First-principles data

Task: estimate the optB88-vdW result for a Sc-on-Li substitution in ferroelectric LiTaO3 (site fraction 1/8).
Answer: calculated largest energy gap near the Fermi level 3.612 eV and calculated occupied-unoccupied gap 0.000 eV
Measurements on undoped LiTaO3 (R3c) find a band gap of 4.5 eV (UV absorption edge).

Q: What does HSE give for RbAg2FeV2O8 (P-3) (remark: not the ground state)?
A: The calculated largest energy gap near the Fermi level is 3.154 eV, the calculated occupied-unoccupied gap is 3.154 eV and the largest local spin magnetic moment μ_spin is 4.201 μB.
Experiment gives RbAg2FeV2O8 (P-3) an ordered moment of 3.3 μB (for Fe, 1.5 K, neutron powder diffraction).

Q: What does DD-RSH-CAM give for a Ga-on-In substitution (site 1 of 4) in ordered InSe0.5S0.5 (P6_3mc) (site fraction 1/24)?
A: The calculated largest energy gap near the Fermi level is 1.698 eV and the calculated occupied-unoccupied gap is 1.698 eV.

Q: What does revPBE0 give for Cs2PdF4 (P4/mmm)?
A: The calculated largest energy gap near the Fermi level is 4.833 eV and the calculated occupied-unoccupied gap is 4.833 eV.

Task: estimate the r²SCAN result for a Zn-on-Ga substitution (site 3 of 4) in In3Ga4P5As2 (R3m) (site fraction 1/12).
Answer: calculated largest energy gap near the Fermi level 0.783 eV and calculated occupied-unoccupied gap 0.000 eV

Task: estimate the HSE result for F substituting for O in TiVO3 (R-3) (1 in 24).
Answer: calculated largest energy gap near the Fermi level 1.215 eV, calculated occupied-unoccupied gap 1.215 eV, total spin moment per cell 1 μB and largest local spin magnetic moment μ_spin 2.466 μB

Q: What does HISS give for an As-on-S substitution (site 2 of 7) in Ag4CdGe2S7 (Cc) (site fraction 1/14)?
A: The calculated largest energy gap near the Fermi level is 1.131 eV, the calculated occupied-unoccupied gap is 1.131 eV, the total spin moment per cell is 1 μB and the largest local spin magnetic moment μ_spin is 0.335 μB.

Q: What does HSE give for a neutral O interstitial in Ba2ScFeO6 (Fm-3m) (40-atom cell) (remark: not the ground state)?
A: The calculated largest energy gap near the Fermi level is 1.637 eV, the calculated occupied-unoccupied gap is 1.637 eV, the total spin moment per cell is 12 μB and the largest local spin magnetic moment μ_spin is 2.748 μB.

Task: estimate the HSE result for Pb7S3SeTe3 (Cm).
Answer: calculated largest energy gap near the Fermi level 0.715 eV and calculated occupied-unoccupied gap 0.715 eV

Task: estimate the GGA-PBEsol result for a P-on-Cu substitution in delafossite CuGaO2 (25% P doping).
Answer: calculated largest energy gap near the Fermi level 0.478 eV and calculated occupied-unoccupied gap 0.000 eV
Experimentally, undoped CuGaO2 (R-3m) has a band gap of 2.55 eV (powder, optical absorption).

Task: estimate the HISS result for neutral interstitial H in Ba2Sr7 (P-31m) (cell size N_atoms = 27) (remark: doubtful).
Answer: calculated largest energy gap near the Fermi level 0.233 eV and calculated occupied-unoccupied gap 0.233 eV

Task: estimate the GGA-PBEsol result for Zr substituting for Sc (site 3 of 3) in Sc3InAl3N7 (Cm) (1 in 9).
Answer: calculated largest energy gap near the Fermi level 1.323 eV and calculated occupied-unoccupied gap 0.000 eV

Task: estimate the r²SCAN0 result for a Mn-on-vanadium substitution in alpha-V2O5 (Pmmn) (25% Mn doping) (remark: doubtful).
Answer: calculated largest energy gap near the Fermi level 3.196 eV
Experimentally, undoped V2O5 (orthorhombic layered (Pmmn)) has an optical gap of 2.3 eV (single crystal, 300 K, transmission EELS).

Task: estimate the DFT-LDA result for a Pb-on-Si substitution in HP3-SiS2 (12.5% Pb doping).
Answer: calculated largest energy gap near the Fermi level 1.613 eV and calculated occupied-unoccupied gap 1.613 eV

Task: estimate the DFT-LDA result for a C-on-Si substitution in wurtzstannite Cu2ZnSiSe4 (site fraction 1/4).
Answer: calculated largest energy gap near the Fermi level 0.411 eV and calculated occupied-unoccupied gap 0.411 eV
As measured, undoped Cu2ZnSiSe4 (wurtz-stannite, Pmn21) has a band gap of 2.2 eV (indirect, E parallel to c, extrapolated to 0 K).

Task: estimate the SCAN+rVV10 result for GeS2 (I-42d).
Answer: calculated largest energy gap near the Fermi level 2.899 eV and calculated occupied-unoccupied gap 2.899 eV
Measurements on GeS2 (amorphous) find an optical gap of 3.15 eV.

Q: What does rVV10 give for MgSn2O3 (Pmmn)?
A: The calculated largest energy gap near the Fermi level is 1.139 eV and the calculated occupied-unoccupied gap is 1.139 eV.

Task: estimate the optB88-vdW result for Cs2GeSe4 (C2/m).
Answer: calculated largest energy gap near the Fermi level 1.691 eV and calculated occupied-unoccupied gap 1.691 eV

Task: estimate the HSE result for an As-on-O substitution (site 2 of 7) in beta-Mg2V2O7 (7.14% As doping) (remark: doubtful).
Answer: calculated largest energy gap near the Fermi level 1.991 eV

Q: What does mBEEF give for a Sn-on-Ge substitution (site 5 of 8) in Ge8S3Se4Te (Pm) (site fraction 1/16)?
A: The calculated largest energy gap near the Fermi level is 1.142 eV and the calculated occupied-unoccupied gap is 1.142 eV.

Task: estimate the HSE result for a Lu-on-Ba substitution in Ba3Ca3As2P4 (P-62m) (11.1% Lu doping).
Answer: calculated largest energy gap near the Fermi level 0.298 eV and calculated occupied-unoccupied gap 0.000 eV

Q: What does evGW@r²SCAN give for In2TeSe (P-3m1)?
A: The calculated largest energy gap near the Fermi level is 0.954 eV and the calculated occupied-unoccupied gap is 0.954 eV.

Task: estimate the HSE result for Zn substituting for Ni in Y2CoNiO6 (R-3) (1 in 4).
Answer: calculated largest energy gap near the Fermi level 2.183 eV, calculated occupied-unoccupied gap 2.183 eV, total spin moment per cell 10 μB and largest local spin magnetic moment μ_spin 1.665 μB

Q: What does HSE06+D3(BJ) give for ZrSSe (Pmn2_1)?
A: The calculated largest energy gap near the Fermi level is 1.082 eV and the calculated occupied-unoccupied gap is 1.082 eV.
When ZrSSe (P-3m1) is measured, the band gap is 1.46 eV (single crystal, n-type, approximate).

Q: What does DFT-LDA give for neutral interstitial Li in SrZrTeO6 (P312) (cell size N_atoms = 27)?
A: The calculated largest energy gap near the Fermi level is 2.514 eV and the calculated occupied-unoccupied gap is 0.000 eV.

Q: What does DFT-LDA give for Cl substituting for Se (site 3 of 8) in HgZn7Se8 (Pm) (1 in 16)?
A: The calculated largest energy gap near the Fermi level is 0.383 eV and the calculated occupied-unoccupied gap is 0.000 eV.

Task: estimate the HSE12 result for Mg3BN3 (P63/mmc).
Answer: calculated largest energy gap near the Fermi level 2.872 eV and calculated occupied-unoccupied gap 2.872 eV

Task: estimate the GW (G0W0 from r²SCAN) result for InGa3As4 (Pmm2).
Answer: calculated largest energy gap near the Fermi level 1.070 eV and calculated occupied-unoccupied gap 1.070 eV
Measurements on In0.25Ga0.75As (alloy, F-43m) find a band gap of 1.18 eV (film, strained on GaAs, optical measurement).

Q: What does r²SCAN give for a neutral N monovacancy in Ga2NP (P-4m2) (cell size N_atoms = 32)?
A: The calculated largest energy gap near the Fermi level is 0.558 eV and the calculated occupied-unoccupied gap is 0.000 eV.

Task: estimate the HSE result for a neutral Br monovacancy (next to 8 Br, 2 La, 1 Na and 1 Sr) in NaSrLaBr6 (P3) (cell size N_atoms = 27) (remark: doubtful: two programs disagree under PBEsol).
Answer: calculated largest energy gap near the Fermi level 3.694 eV

Q: What does HSE give for WN2 (Fd-3m)?
A: The calculated largest energy gap near the Fermi level is 1.421 eV and the calculated occupied-unoccupied gap is 1.421 eV.

Task: estimate the evGW0@r²SCAN result for trigonal Se (P3121).
Answer: calculated largest energy gap near the Fermi level 1.318 eV and calculated occupied-unoccupied gap 1.318 eV
When it is measured, the band gap is 1.77 eV (hexagonal).